Computed values

Within GGA-PBE, Ga substituting for Si in LaRu3Si2 in P6/mmm (25% Ga) is found to have a cell length a of 5.687 Å, a unit cell dimension c of 3.660 Å, an average distance from the dopant site to its 6 nearest neighbors of 2.530 Å and an atomic volume change ΔΩ/Ω_0 of 1.184 %.

marcasite-type CuSe2 was studied in PET-OMat-S (machine-learned potential), where its volume per atom equals 19.9 Å3/atom. In experiments on CuSe2 (Pnnm), the volume is 19.43 Å³/atom (diffraction).

the β-NNb2 (10-10) surface (18.2 Å film) was studied in GGA-PBEsol, where its D(E) averaged from about 0.2 eV below to about 0.2 eV above E_F equals 0.570 states/eV per atom.

Within RPBE, the chalcopyrite CuInTe2 (110) surface (8.7 Å film) is found to have a conduction band minimum below the vacuum level of 3.93 eV.

Within r2SCAN+rVV10, the orthorhombic SiTi (100) surface in Cmmm, No. 65 (5.4 Å film) (remark: doubtful: it includes the strain energy of another functional's geometry) is found to have a surface energy per unit area of 1.85 J m⁻².

the trigonal AlAs3Ga2 (11-20) surface in P3m1, No. 156 (6.1 Å film) was studied in PET-MAD-S 1.6 (machine-learned potential), where its surface energy per unit area equals 0.78 J m⁻².

Within r²SCAN, a cadmium dopant on a copper site in stannite Cu2MnS4Sn in I-42m, No. 121 (1 in 8) (remark: doubtful: it includes the strain energy of another functional's geometry) is found to have a substitution energy of 0.08 eV.

Within r²SCAN, fluorite-type NiSi2 is found to have a cell length a of 5.381 Å. Experimentally, it has a = 5.395 Å (fluorite).

the rocksalt HfN (001) surface in Fm-3m, No. 225 (9.1 Å film) was studied in SevenNet-l3i5 (machine-learned potential), where its surface energy per unit area equals 1.33 J m⁻².

Within vdW-DF-C09, the hexagonal GaTi2 (10-10) surface in P6_3/mmc, No. 194 (7.8 Å film) is found to have an electron work function of 3.67 eV.

the hexagonal C3NbTa2 (10-11) surface in P-62m, No. 189 (10.0 Å film) was studied in GGA-PBEsol, where its electron work function equals 4.81 eV.

An iron dopant on a titanium site in a sheet of SSeTi (14.3% Fe) was studied in GGA-PBEsol (remark: doubtful), where its conduction band minimum below the vacuum level equals 5.75 eV.

The (110) surface of CsCl-type TlI in Pm-3m (14.9 Å film) was studied in HSE06@PBE, where its calculated VBM–CBM gap equals 2.36 eV. In the lab, bulk TlI (Cmcm) shows a band gap of 2.8 eV.

the A15 Ta (001) surface (8.5 Å film) was studied in PET-OMat-S (machine-learned potential), where its surface energy per unit area equals 2.46 J m⁻². Experiment gives Ta (Im-3m) a mean surface energy of 2.5 J/m² (at the melting point).

rhombohedral Cd2GeO6Si in R3, No. 146 was studied in SevenNet-0 (machine-learned potential), where its heat of formation equals -1.73 eV atom⁻¹.

cubic diamond (C) was studied in BLYP, where its calculated min. direct gap equals 5.629 eV. When C (Fd-3m) is measured, the smallest direct gap is 7.3 eV (diamond, 298 K).